Computed values

When trigonal ordered AlAs0.25Sb0.75 (P3m1) is calculated with PBEsol (remark: without LO-TO splitting), the highest zone-center phonon is 351 cm-1.

We ran PBEsol on wurtzite cadmium selenide (+0.5% (10-10) biaxial strain) (remark: without LO-TO splitting) and found that its highest zone-center phonon is 183 cm-1.

We ran PET-MAD-S 1.6+D3(BJ) (machine-learned potential) on rhombohedral Bi3InS6 (R3m) (+4.5% biaxial (0001) strain at constant perpendicular cell length) (remark: without LO-TO splitting) and found that its highest zone-center phonon is 249 cm-1.

We ran r2SCAN on orthorhombic Pt2Pd2In (Immm) (remark: without LO-TO splitting) and found that its highest zone-center phonon is 190 cm-1.

We ran PBEsol on Hf3SnO8 (I-42m) (+3.6% biaxial strain in the (001) plane, other dimensions held) (remark: without LO-TO splitting) and found that its highest zone-center phonon is 641 cm-1.

We ran PET-MAD-S 1.6 (machine-learned potential) on La2Rh (R-3m) (-0.8% biaxial strain in the (0001) plane) (remark: without LO-TO splitting) and found that its highest zone-center phonon is 138 cm-1.

When trigonal Sc2AuGa3 (P3m1) is calculated with PET-MAD-S 1.6 (machine-learned potential) (remark: without LO-TO splitting), the highest zone-center phonon is 241 cm-1.

When cubic TaWCr2 (Fm-3m) is calculated with PET-OMAD-S (machine-learned potential) (remark: without LO-TO splitting), the highest zone-center phonon is 288 cm-1.

We ran MACE-MPA-0 (machine-learned potential) on paramelaconite (Cu4O3) (remark: without LO-TO splitting) and found that its highest zone-center phonon is 569 cm-1. Measurements on Cu4O3 (I41/amd) find a highest zone-centre phonon of 651 cm⁻¹ (film, micro-Raman).

When tetragonal Tl2GeS (I-42d) is calculated with optB88-vdW (remark: without LO-TO splitting), the highest zone-center phonon is 192 cm-1.

When rhombohedral Ga4Al3P4As3 (R3m) is calculated with MACE-MPA-0 (machine-learned potential) (remark: without LO-TO splitting), the highest zone-center phonon is 427 cm-1.

We ran CHGNet 0.3.0 (machine-learned potential) on Sc3Sn (P63/mmc) (remark: without LO-TO splitting) and found that its highest zone-center phonon is 176 cm-1.

When RhSn2 (I4/mcm) (-1% biaxial strain in the (001) plane) is calculated with HSE06 (remark: without LO-TO splitting), the highest zone-center phonon is 235 cm-1.

We ran PET-MAD-S 1.6 (machine-learned potential) on rhombohedral Sc2ZnAl3 (R-3m) (remark: without LO-TO splitting) and found that its highest zone-center phonon is 444 cm-1.

We ran PBEsol on RaCd2Sb2 (P-3m1) (at 2 GPa) (remark: without LO-TO splitting) and found that its highest zone-center phonon is 148 cm-1.

We ran r2SCAN on rhombohedral potassium niobate (-1.5% strain applied along the [1-100] axis) (remark: without LO-TO splitting) and found that its highest zone-center phonon is 605 cm-1. Experiment gives unstrained KNbO3 (R3m) a highest zone-centre phonon of 600 cm⁻¹ (A1(TO) frequency).